Calculated properties

Compound & Symmetry & Case & Functional & Remark & Result & experimental value \\
\hline
MgBaGe & P4/nmm, No. 129 & - & DFT-r2SCAN & - & atomic volume 28.8 Å3/atom & volume = 28.42 Å³/atom (diffraction) \\
CaSrKNF$_2$ & P3m1, No. 156 & (01$\bar{1}$2) surface plane & DFT-r2SCAN & - & specific surface energy 0.46 J m-2 & - \\
Nb$_3$AgF$_{18}$ & R$\bar{3}$, No. 148 & (0001) surface plane & r²SCAN+rVV10 & - & ionization potential (semilocal DFT) 10.04 eV; electron affinity χ from a semilocal functional 8.62 eV & - \\
GdBi$_7$MnGe$_7$Te$_{20}$(101) & Cm, monoclinic & - & r²SCAN+rVV10 & - & specific surface energy 0.39 J m-2 & - \\
SnMg$_2$PbAg$_4$S$_8$ & P$\bar{4}$, No. 81 & (120) surface plane & r²SCAN+rVV10 & - & specific surface energy 0.68 J m-2 & - \\
AlGaSb$_2$ & I$\bar{4}$2d, No. 122 & - & r²SCAN with spin-orbit coupling & - & Δ$_{SO}$ (r2SCAN+SOC) 0.681 eV; VBM spin splitting (r2SCAN) 0.000 meV; r²SCAN linear spin-splitting constant α$_{VBM}$ 0.03 eV Å; Rashba-like share of the spin pattern at the top of the valence band (r2SCAN meta-GGA) 0.00 %; r²SCAN spin-splitting energy ΔE at the CBM 11 meV & - \\
Na3BiO4 & P2/c & - & r²SCAN+rVV10 & - & atomic volume 12.8 Å3/atom & volume = 13.08 Å³/atom (diffraction) \\
SnCdTe$_2$ & R$\bar{3}$m, No. 166 & - & DFT-r2SCAN & - & theoretical density 6.69 g/cm3; energy above the convex hull of competing phases 87 meV/atom; cohesive energy E$_c$ 2.55 eV atom⁻¹; electronic DOS g(E$_F$) 0.19 per eV per atom & - \\
ZnHgSeS & R3m, No. 160 & - & HSE06+D3 & - & atomic volume 23.5 Å3/atom & - \\
Nd2ThO4Te & P4/mmm & - & DFT-HSE06 & 4f moments left out & magnetic moment per atom 0.00 μB/atom & - \\
Au$_2$Sc & I4/mmm, No. 139 & - & DFT-r2SCAN & - & shear modulus 52 GPa & - \\
Ti$_{19}$Ge$_4$N$_{16}$ & R$\bar{3}$m, No. 166 & - & DFT-PBEsol & - & heat of formation -1.69 eV atom⁻¹ & - \\
parawollastonite (calcium metasilicate) & - & - & DFT-r2SCAN & - & theoretical density 2.91 g/cm3; energy above the convex hull of competing phases -28 meV/atom; cohesive energy E$_c$ 6.33 eV atom⁻¹ & density = 2.91 g/cm³ (parawollastonite) \\
Nb2O5 & P21/c & - & DFT-r2SCAN & - & weighted surface energy of the Wulff shape 0.73 J m-2; relative area of the most exposed facet family in the Wulff construction 45 %; ECS flatness 1.1; degree of elongation of the equilibrium particle shape 1.04; Wulff crystal sphericity 0.85; energy of formation for a particle 5 nanometres in size -2.770 eV atom⁻¹ & - \\
bismuth oxide (Bi$_2$O$_3$) & I2$_1$3, No. 199 & (110) surface plane & DFT-r2SCAN & perhaps lowered by a distortion & specific surface energy 0.24 J m-2 & - \\
MgNiIr5CdB2 & Cmmm & - & r²SCAN+U & - & theoretical density 15.03 g/cm3; electronic DOS g(E$_F$) 0.29 per eV per atom & - \\
CaHf7O15 & P1 & (10-1) surface & DFT-r2SCAN & - & specific surface energy 0.90 J m-2 & - \\
α-SnS & Pnma & (001) surface & r²SCAN+rVV10 & - & specific surface energy 0.32 J m-2 & - \\
K3BiPa2O9 & Cmmm & (210) surface & DFT-r2SCAN & - & specific surface energy 1.05 J m-2 & - \\
PtRuTe4 & P21/c & (100) surface & r²SCAN+rVV10 & - & specific surface energy 0.62 J m-2 & - \\
spinel LiTi2O4 & Fd-3m & - & DFT-r2SCAN & - & heat of formation -3.10 eV atom⁻¹ & - \\
Fe$_3$YSr$_2$O$_8$ & P4/mmm, No. 123 & - & r²SCAN+U & - & shear modulus 73 GPa; elastic modulus (E) 189 GPa & - \\
Sn$_2$CdAs$_2$ & R$\bar{3}$m, No. 166 & - & r²SCAN+rVV10 & - & compression modulus 59 GPa & - \\
orthorhombic perovskite barium hafnium sulfide & - & neutral S vacancy, sulfur-rich environment & DFT-r2SCAN & - & E$_{form}$ 3.50 eV & - \\
Mn$_2$LaCa$_2$O$_7$ & Cmc2$_1$, No. 36 & - & DFT-r2SCAN & - & theoretical density 5.17 g/cm3; energy above the convex hull of competing phases 2 meV/atom; cohesive energy E$_c$ 5.78 eV atom⁻¹; electronic DOS g(E$_F$) 0.05 per eV per atom & - \\
Al2SnSe2S2 & C2/c & - & DFT-PBEsol & - & theoretical density 3.98 g/cm3; energy above the convex hull of competing phases 53 meV/atom & - \\
Ga$_3$Co$_2$Li$_2$ & I4/mmm, No. 139 & - & r²SCAN+rVV10 & - & compression modulus 51 GPa & - \\
PtCeRa$_2$O$_6$ & Fm$\bar{3}$m, No. 225 & - & r²SCAN+U & - & calculated band gap 1.69 eV & - \\
Ta$_4$Ba$_5$O$_{14}$ & Amm2, No. 38 & - & DFT-r2SCAN & - & compression modulus 132 GPa & - \\
MoWSe$_4$ & Pmma, No. 51 & - & r²SCAN+rVV10 & - & shear modulus 36 GPa; elastic modulus (E) 88 GPa & - \\
Cs2TeBrClF4 & P-1 & - & DFT-r2SCAN & - & theoretical density 3.84 g/cm3; energy above the convex hull of competing phases 31 meV/atom & - \\
Ca13Cd4O17 & P4/mmm & - & LAK & - & atomic volume 14.7 Å3/atom & - \\